Computed values

WSSe [P3m1, no. 156] | DFT (LDA) | calculated minimum direct band gap: 1.192 eV; vs measured: WSSe (alloy, P63/mmc): optical gap = 1.77 eV (1 layer, micro-photoluminescence peak)
ZrV5Cr2 [I4/mmm, no. 139] | SevenNet-l3i5 (machine-learned potential) | Hill shear modulus: 29.09 GPa | VRH Young's modulus: 82.47 GPa | stiffness matrix element C11: 242.6 GPa | stiffness matrix element C12: 132.8 GPa | stiffness matrix element C13: 128.8 GPa | stiffness matrix element C33: 233.9 GPa
PbCd5S4Se2 [P3m1, no. 156] | BEEF-vdW | formation energy: -0.6 eV/atom
NaLiSnTeO6 [R3, no. 146] | DFT-PBEsol | formation energy: -1.6 eV/atom
ordered ZrS1.5Se0.5 [Fmm2, no. 42], at 12 GPa | rVV10 | N(E) within ~0.2 eV of E_F: 0.442 states/eV per atom
RbZnAuTe2 [Cmme, no. 67], +2.4% biaxial strain in the (010) plane, other dimensions held | CHGNet 0.3.0 (machine-learned potential) | energy difference ΔE with respect to the unstrained lattice: 3.358 meV atom⁻¹ | average in-plane normal stress (+ tensile, − compressive): 0.586 GPa
ReFe4Co4Ni [P4mm, no. 99] | DFT-PBEsol | mean atomic volume: 11 A^3/atom
InZnVF6 [P312], spins alternating (10-11) planes | DFT-PBEsol | N(E) within ~0.4 eV of E_F: 0.459 states/eV per atom | largest local magnetic moment (spin contribution): 1.511 Bohr magnetons | total energy referenced to the ferromagnetically initialised calculation: 11.17 meV per V atom
Lu2AlNbO7 [Cm, no. 8], -0.8% biaxial strain in the (001) plane | HSE06@PBE | calculated bandgap: 6.3 eV
ZnCd2HgS4 [I-42m, no. 121] | DFT-r2SCAN | optical transition energy (median): 5.871 eV
As2Se3, sheet, +2.4% biaxial strain in its plane | rev-vdW-DF2 | valence band maximum below the vacuum level: 5.4 eV
Fe2Co5 [Immm] | EAM (force field) | K_0: 161 GPa
ScPt6Ag [P4/mmm, no. 123] | DFT-r2SCAN | mean atomic volume: 16 A^3/atom
Rb4AuI2Cl [P-1, no. 2] | PET-OMat-S (machine-learned potential) | polycrystalline shear wave velocity: 1.189 km/s | Θ_D (elastic): 108.9 K
RbCuC2 [P4_2/mmc, no. 131] | PBEsol+D3 | calculated minimum direct band gap: 1.761 eV
PO2 [Im-3, no. 204] | r2SCAN+D3(BJ) | density ρ: 2.443 g cm⁻³ | nearest-neighbor distance averaged over all atoms: 1.451 Å | unit cell dimension a: 8.008 Å | ⟨d⟩ from the P site to its 2 NNs: 1.451 Å; vs measured: PO2 (phase not stated): density = 2.537 g/cm³ (single crystal, 295.8 K)
Sr8CuN4 [R-3m] | DFT-PBEsol | formation energy: -0.5 eV/atom
SnTiF6 [Fm-3m, no. 225] | HSE06+BSE | optical transition energy (median): 4.875 eV
HfCoGa2 [Cmcm, no. 63], +1% biaxial strain in the (100) plane | DFT-PBEsol | N(E) within ~0.2 eV of E_F: 0.433 states/eV per atom | energy difference ΔE with respect to the unstrained lattice: 1.928 meV atom⁻¹ | average in-plane normal stress (+ tensile, − compressive): 2.143 GPa
VClBr3 [Pmn2_1, no. 31], at 1.5 GPa | rev-vdW-DF2 | magnetic moment: 0.2 μB per atom
Hf2CoAl3 [Cmmm] | PBEsol+DMFT | largest persistent d-electron local moment in the paramagnet: 0.482 Bohr magnetons | maximum instantaneous local moment of a d shell: 1.519 Bohr magnetons | ratio of the quasiparticle effective mass to the band mass: 1.359
Mg2Cr2O7 [C2/m, no. 12], spins parallel | GAM | magnetic moment: 0.2 μB per atom
CaGdSeS [P4mm] | DFT-PBEsol (remark: not the ground state) | mean atomic volume: 23 A^3/atom
Ir2Pt7 [P-31m, no. 162] | DFT-r2SCAN | K_0: 294 GPa